Calculated properties

When C4H6O2 (P21/c) at ambient pressure is measured, the volume is 8.96 Å³/atom (180 K, diffraction). At the PET-OMat-S+D3(BJ) (machine-learned potential) level, C4H6O2 (P21/c) (at 3 GPa) shows a volume of 7 Å³/atom.

According to r²SCAN, C2RhU2 (#139) (remark: doubtful) has a lowest optical phonon at the zone centre (negative if imaginary) of 95.41 cm⁻¹.

At the rev-vdW-DF2 level, Pt2Se6Sn (#12) shows a formation energy of -0.4 eV/atom.

At the HSE level, Co5Si3U (#123) shows a density of states within about 0.2 eV of the Fermi level of 0.272 states/eV per atom, a spin polarisation near the Fermi level of 21.21 % and a largest spin moment on one atom of 2.038 μB.

According to HSE, As4Ga4NSb (#160) has a theoretical smallest direct gap of 1.418 eV.

According to GGA-PBEsol, Al2Ga2P3As (P3m1) has a formation energy of -0.4 eV/atom.

According to PET-OMat-S (machine-learned potential), Rb2SeSnTe (#11) has a volume of 45 Å³/atom.

When C18H10Cl2N2 (P21/c) is measured, a = 14.73, b = 5.803, c = 7.654 Å (single crystal, 113 K, single-crystal X-ray diffraction, on the paper's own axes). At the HSE06+D3 level, C18H10Cl2N2 (P21/c) shows a lattice constant a of 14.83 Å, a lattice constant b of 5.830 Å, a density of 1.604 g/cm³, a mean distance to the nearest neighbour of 1.207 Å and a β of the conventional cell of 101.4 °.

According to r2SCANh, RbYIn2I6 (R3) has a theoretical band gap of 3.4 eV.

According to r²SCAN, NiPtSi4Zr2 (#6) has a density of states within about 0.2 eV of the Fermi level of 0.507 states/eV per atom.

At the PBEsol+D3 level, ordered AgBr0.5I0.5 (#123) (with the lattice vectors of Na2BrI) shows a bulk modulus of 21 GPa.

According to GGA-PBEsol, 2H-CuO2Y has a volume of 15 Å³/atom.

At the PET-OMat-S (machine-learned potential) level, AsSU (#129) (remark: without LO-TO splitting) shows a highest zone-center phonon frequency of 273 cm-1.

At the TM level, Co2MnPd9 (#123) (with the lattice vectors of MnCo2Ni9) shows a density of states within about 0.4 eV of the Fermi level of 0.943 states/eV per atom, a spin polarisation near the Fermi level of -13.34 % and a largest spin moment on one atom of 3.295 μB.

According to mTASK, AsBiK4Na2 (#187) has a hole mass (harmonic mean over directions) of 0.939 m_e.

According to PBEsol+U, OPU (#129) has a net magnetic moment of 0.7 μB/atom.

At the HSE06+D3 level, C4Cl3CoO4Pb (#146) shows a theoretical band gap of 3.5 eV.

At the r²SCAN level, Ag4Cu5Ru (#156) (remark: doubtful) shows a volume of 14 Å³/atom.

At the HSE level, Cu3AuSn6 (R-3m) (-2% uniaxial strain along [0001]) shows a density of states within about 0.2 eV of the Fermi level of 0.347 states/eV per atom, an energy relative to the unstrained cell of 2.076 meV/atom and a uniaxial stress, positive in tension of -1.606 GPa.

At the TM level, ordered W1.5Mo0.5Si (#42) (with the lattice vectors of Ta3MoSi2) shows a theoretical band gap of 0.0 eV.

At the r²SCAN level, N2OTaY (#26) (external pressure of 20 GPa) shows a hole mass (harmonic mean over directions) of 0.651 m_e.

At the r2SCAN+rVV10 level, a sheet of InC12 shows a density of states within about 0.2 eV of the Fermi level of 0.132 states/eV per atom.

According to GGA-PBEsol, Pd8CuAuIn6 (I4/mmm) has a density of states within about 0.4 eV of the Fermi level of 0.349 states/eV per atom.

At the PET-OMAD-S (machine-learned potential) level, CdHg2S2Se (R3m) shows a formation energy of -0.3 eV/atom.

According to HSE, IrK4S4 (#12) (remark: not the ground state; without LO-TO splitting) has a highest zone-center phonon frequency of 391 cm-1.

At the WC level, Co2NbZr2 (#71) shows a theoretical band gap of 0.0 eV.

According to PET-OMat-S (machine-learned potential), Ba5S6Sn (#12) has a lowest optical phonon at the zone centre (negative if imaginary) of -46.99 cm⁻¹.

At the r2SCAN+D4 level, selenium monosulfide (#1) (external pressure of 1.5 GPa) shows a mean electron effective mass of 0.79 m_e.

According to HSE12s+SOC, HfPt2Se5Te (#156) (under biaxial strain of +1.5% in the (0001) plane, other dimensions fixed) has a density of states within about 0.2 eV of the Fermi level of 0.061 states/eV per atom.

According to GGA-PBEsol, Co7Ni2Pd (#156) has a theoretical band gap of 0.0 eV.

According to BEEF-vdW, PdPtS6Sn2 (#8) (remark: doubtful: it includes the strain energy of another functional's geometry) has a formation energy of -0.4 eV/atom.

Experiment gives unstrained SiO2 (amorphous) a refractive index of 1.46 (infrared). Experiment gives unstrained SiO2 (phase not stated) an electronic permittivity of 2.37. At the GGA-PBEsol level, silicon(IV) oxide (#141) (+0.5% strain applied along the [100] axis) shows a lowest optical phonon at the zone centre (negative if imaginary) of -29.58 cm⁻¹, a mean electronic relative permittivity of 1.890 and a long-wavelength refractive index (mean over directions) of 1.375.